[PBEsol] hexagonal NdFeNi₄ (P6̄m2, no. 187), at 4 GPa: cell parameter a = 4.831 Å, cell parameter along the c axis = 3.878 Å, density ρ = 9.211 g/cm^3, mean nearest-neighbour distance = 2.455 Å, minimum first-shell distance around Ni = 2.388 Å, longest Ni–neighbour distance in the first coordination sphere = 2.416 Å
[PBE] hexagonal Nb₃VN₄ (P6̄m2, no. 187): cell parameter a = 2.917 Å, cell parameter along the c axis = 11.29 Å, density ρ = 7.698 g/cm^3, mean nearest-neighbour distance = 2.185 Å
[PBE] orthorhombic BaSrZr₂O₆ (Amm2, no. 38), +2.4% biaxial strain in the (100) plane: cell parameter a = 8.296 Å, length of lattice vector b = 6.088 Å, cell parameter along the c axis = 6.100 Å, density ρ = 5.426 g/cm^3, mean nearest-neighbour distance = 2.211 Å, minimum first-shell distance around O = 2.062 Å
[PBEsol] orthorhombic ZrTaTi₂Si₄ (Pmmm, no. 47), at 6 GPa: cell parameter a = 3.599 Å, length of lattice vector b = 4.342 Å, cell parameter along the c axis = 7.539 Å, density ρ = 6.768 g/cm^3, mean nearest-neighbour distance = 2.590 Å, minimum first-shell distance around Si = 2.574 Å
[PBEsol] rhombohedral Ti₂TaNbCo₈ (R3m, no. 160): cell parameter a = 4.662 Å, cell parameter along the c axis = 22.83 Å, density ρ = 9.749 g/cm^3, mean nearest-neighbour distance = 2.432 Å, minimum first-shell distance around Co = 2.309 Å, longest Co–neighbour distance in the first coordination sphere = 2.811 Å
[rev-vdW-DF2] orthorhombic lead dibromide (Cmce, no. 64): cell parameter a = 4.464 Å, length of lattice vector b = 7.527 Å, cell parameter along the c axis = 12.93 Å, density ρ = 5.613 g/cm^3, mean nearest-neighbour distance = 3.051 Å, minimum first-shell distance around Br = 3.051 Å [experiment: PbBr2 (Pnma): density = 6.67 g/cm³]
[PBEsol] ordered MoTe₁.₅S₀.₅, sheet: cell parameter a = 3.400 Å, length of lattice vector b = 5.869 Å, mean nearest-neighbour distance = 2.548 Å, vertical height h between the lowest and highest atoms = 3.746 Å
[PBE] HfZrO4 (Pban), +2% biaxial strain in the (100) plane: cell parameter a = 5.067 Å, length of lattice vector b = 5.366 Å, cell parameter along the c axis = 5.210 Å, density ρ = 7.823 g/cm^3, mean nearest-neighbour distance = 2.072 Å, minimum first-shell distance around Zr = 2.077 Å
[PBE] rhombohedral zinc silicon nitride (R3m, no. 160), -3% biaxial strain in the (0001) plane: cell parameter a = 2.993 Å, cell parameter along the c axis = 15.92 Å, density ρ = 4.900 g/cm^3, mean nearest-neighbour distance = 1.771 Å, minimum first-shell distance around Zn = 1.936 Å, longest Zn–neighbour distance in the first coordination sphere = 2.117 Å
[PBEsol] hexagonal Au₂AlSn (P6̄m2, no. 187): cell parameter a = 4.087 Å, cell parameter along the c axis = 5.630 Å, density ρ = 11.00 g/cm^3, mean nearest-neighbour distance = 2.721 Å
[PBE+D3(BJ)] BiSeBr (Pnma): cell parameter a = 8.216 Å, length of lattice vector b = 4.108 Å, cell parameter along the c axis = 10.38 Å, density ρ = 6.973 g/cm^3, mean nearest-neighbour distance = 2.863 Å, minimum first-shell distance around Br = 3.073 Å [experiment: a = 8.214, b = 4.108, c = 10.477 Å (powder XRD, on the paper's own axes), density = 6.94 g/cm³ (298 K, X-ray)]
[r2SCAN] orthorhombic HfZr₂TiO₈ (Cmm2, no. 35), -3% biaxial strain in the (001) plane: cell parameter a = 6.559 Å, length of lattice vector b = 6.570 Å, cell parameter along the c axis = 6.493 Å, density ρ = 6.371 g/cm^3, mean nearest-neighbour distance = 1.991 Å, minimum first-shell distance around O = 1.939 Å
[PBE] Li6TeO6 (R-3), +1.2% biaxial strain in the (0001) plane: cell parameter a = 5.862 Å, cell parameter along the c axis = 13.52 Å, density ρ = 3.284 g/cm^3, mean nearest-neighbour distance = 1.947 Å, minimum first-shell distance around Li = 1.946 Å, longest Li–neighbour distance in the first coordination sphere = 2.143 Å [experiment: unstrained Li6TeO6 (R-3): a = 7.922, c = 6.956 Å (diffraction)]
[PBE] monoclinic Zn₄SSeTe₂ (Pm, no. 6), at 1.5 GPa: cell parameter a = 5.786 Å, length of lattice vector b = 4.125 Å, cell parameter along the c axis = 8.268 Å, density ρ = 5.283 g/cm^3, mean nearest-neighbour distance = 2.449 Å, mean Zn-site bond distance (CN = 4) = 2.526 Å
[PBE] Ca2Hg3Ge (R-3m): cell parameter a = 5.898 Å, cell parameter along the c axis = 15.14 Å, density ρ = 8.241 g/cm^3, mean nearest-neighbour distance = 3.135 Å
[PBE] Ba2TiSnO6 (Pmm2), +1% biaxial strain in the (001) plane: cell parameter a = 4.142 Å, length of lattice vector b = 8.229 Å, cell parameter along the c axis = 4.142 Å, density ρ = 6.319 g/cm^3, mean nearest-neighbour distance = 2.157 Å, minimum first-shell distance around Ba = 2.834 Å